Simulation summary

DFT (PBEsol) predicts that LiSi (I4_1/a) has a volume of 15.3 Å³/atom. As measured, it has a volume of 15.70 Å³/atom (293 K, diffraction). r2SCAN meta-GGA predicts that Mn3Cu3GeAs2 (P4/nmm) has a density of 7.19 g/cm³, a cohesive energy of 3.65 eV/atom and a states at Fermi level of 0.19 per eV per atom. r2SCAN+rVV10 predicts that AgAl2Cl8 (C2/m) has a density of 2.53 g/cm³, an energy above competing phases of 32 meV/atom and a cohesive energy of 3.40 eV/atom. r2SCAN meta-GGA predicts that KIrTe2 (R-3m) has a calculated band gap of 1.11 eV. HSEsol predicts that KTlHfCl6 (Pc) has a volume of 29.3 Å³/atom. r2SCAN meta-GGA predicts that K2CoH7 (Cm) (spin polarisation off) has a volume of 11.9 Å³/atom. DFT (PBE) predicts that Ag2HgF12 (R-3) has a net magnetic moment of 0.00 μB/atom. r2SCAN meta-GGA predicts that ScCuSi (P6_3mc) has a net magnetic moment of 0.00 μB/atom. r2SCAN+rVV10 gives zavaritskite (BiOF) a formation energy of -2.01 eV/atom. r2SCAN meta-GGA predicts that LaAuSb2 (P4/nmm) has a density of 9.07 g/cm³, an energy above competing phases of 39 meV/atom, a cohesive energy of 3.98 eV/atom and a states at Fermi level of 0.24 per eV per atom. r2SCAN+U gives Tl2Co4O7 (Imm2) a formation energy of -1.03 eV/atom. r2SCAN meta-GGA predicts that ScCrO3 (Pnma) has a net magnetic moment of 0.00 μB/atom. r2SCAN+rVV10 predicts that RbBiCdTe3 (Cmcm) has a calculated band gap of 0.98 eV. an optimally tuned hybrid (PBE-based, with a spin-orbit correction) predicts that Ac2TeSeF2 (P4/nmm) has a calculated excess of the least direct gap over the band gap, by the optimally tuned hybrid of 0.00 eV. DD-r2SCANH predicts that Li6OF4 (R-3m) has a calculated band gap of 9.75 eV. HSE06 hybrid DFT predicts that Cs2PbSnI6 (Fm-3m) has a volume of 50.3 Å³/atom. r2SCAN meta-GGA predicts that CdRhF7 (Cmcm) has a density of 4.29 g/cm³, an energy above competing phases of 27 meV/atom and a cohesive energy of 3.24 eV/atom. r2SCAN+rVV10 predicts that Cs3LaBr6 (C2/c) has a density of 4.11 g/cm³, an energy above competing phases of 16 meV/atom and a cohesive energy of 3.72 eV/atom. DFT (PBE) predicts that FeBeB4 (F-43m) has a volume of 6.5 Å³/atom. r2SCAN meta-GGA gives Na6O2Se (Fm-3m) a density of 2.24 g/cm³, an energy above competing phases of 93 meV/atom and a cohesive energy of 2.86 eV/atom. DFT (PBE) gives La2MnI (Fd-3m) a density of 5.85 g/cm³, an energy above competing phases of 348 meV/atom, a cohesive energy of 3.61 eV/atom and a states at Fermi level of 1.21 per eV per atom. r2SCAN+U fit to orders, mean field predicts that Cd2Mn3O8 (C2/m) has a mean-field Curie temperature by the fit to orders of 96 K. r2SCAN+rVV10 gives Ac2Pd7Au3 (R3m) (no spin) a density of 13.05 g/cm³, a cohesive energy of 4.79 eV/atom and a states at Fermi level of 0.552 per eV per atom. r2SCAN meta-GGA predicts that CsKAs2O6 (P21) has a net magnetic moment of 0.00 μB/atom.